{"formula": "CsLaP4O12", "sg": "P21", "xc": "r²SCAN", "shear modulus [GPa]": 24.6, "Young's modulus [GPa]": 62.6, "Poisson ratio": 0.27, "density [g/cm³]": 3.28, "hydrostatic bulk modulus [GPa]": 45.1, "universal anisotropy index": 0.27}
{"formula": "pyrochlore Bi₂Zr₂O₇", "xc": "r²SCAN", "shear modulus [GPa]": 76.6, "Young's modulus [GPa]": 199, "Poisson ratio": 0.30, "density [g/cm³]": 7.67, "hydrostatic bulk modulus [GPa]": 166, "universal anisotropy index": 0.01}
{"formula": "AuTe₂S", "sg": "P-1, No. 2", "xc": "r²SCAN+rVV10", "shear modulus [GPa]": 9.0, "Young's modulus [GPa]": 23.4, "Poisson ratio": 0.29, "density [g/cm³]": 7.53, "hydrostatic bulk modulus [GPa]": 16.5, "universal anisotropy index": 6.8}
{"formula": "C4H10Cl4O2W", "sg": "Cc", "xc": "r²SCAN+rVV10", "shear modulus [GPa]": 5.5, "Young's modulus [GPa]": 14.3, "Poisson ratio": 0.30, "density [g/cm³]": 2.66, "hydrostatic bulk modulus [GPa]": 11.8, "universal anisotropy index": 0.52}
{"formula": "Mg₅Rh₄Ir", "sg": "P4/mmm, No. 123", "xc": "r²SCAN", "shear modulus [GPa]": 67.9, "Young's modulus [GPa]": 174, "Poisson ratio": 0.28, "density [g/cm³]": 8.16, "hydrostatic bulk modulus [GPa]": 134, "universal anisotropy index": 0.34}
{"formula": "Ti6AlSi", "sg": "P-6m2", "xc": "r²SCAN", "shear modulus [GPa]": 43.5, "Young's modulus [GPa]": 117, "Poisson ratio": 0.35, "density [g/cm³]": 4.44, "hydrostatic bulk modulus [GPa]": 130, "universal anisotropy index": 3.1}
{"formula": "Pd₆AuZn", "sg": "C2/m, No. 12", "xc": "r²SCAN", "shear modulus [GPa]": 45.0, "Young's modulus [GPa]": 124, "Poisson ratio": 0.38, "density [g/cm³]": 12.4, "hydrostatic bulk modulus [GPa]": 174, "universal anisotropy index": 1.7}
{"formula": "WRu5Si4", "sg": "P4/mmm", "xc": "r²SCAN", "shear modulus [GPa]": 126, "Young's modulus [GPa]": 331, "Poisson ratio": 0.31, "density [g/cm³]": 10.4, "hydrostatic bulk modulus [GPa]": 293, "universal anisotropy index": 0.57}
{"formula": "CaGe₂NbO₇", "sg": "C2, No. 5", "xc": "r²SCAN", "shear modulus [GPa]": 43.0, "Young's modulus [GPa]": 116, "Poisson ratio": 0.35, "density [g/cm³]": 4.50, "hydrostatic bulk modulus [GPa]": 130, "universal anisotropy index": 2.5}
{"formula": "U2Pd2In", "sg": "P4/mbm", "xc": "r²SCAN", "shear modulus [GPa]": 32.8, "Young's modulus [GPa]": 87.8, "Poisson ratio": 0.34, "density [g/cm³]": 11.7, "hydrostatic bulk modulus [GPa]": 91.2, "universal anisotropy index": 0.46}
{"formula": "AgZnAl", "sg": "P3m1, No. 156", "xc": "r²SCAN", "shear modulus [GPa]": 24.5, "Young's modulus [GPa]": 67.9, "Poisson ratio": 0.38, "density [g/cm³]": 7.00, "hydrostatic bulk modulus [GPa]": 96.7, "universal anisotropy index": 2.7}
{"formula": "scheelite-type ScVO4", "sg": "I41/a", "xc": "r²SCAN", "shear modulus [GPa]": 52.7, "Young's modulus [GPa]": 144, "Poisson ratio": 0.36, "density [g/cm³]": 4.25, "hydrostatic bulk modulus [GPa]": 172, "universal anisotropy index": 1.6, "measured": "ScVO4 (I41/amd): density = 3600 kg/m³; ScVO4 (zircon, I41/amd): bulk modulus = 178 GPa (300 K, high-pressure powder XRD)"}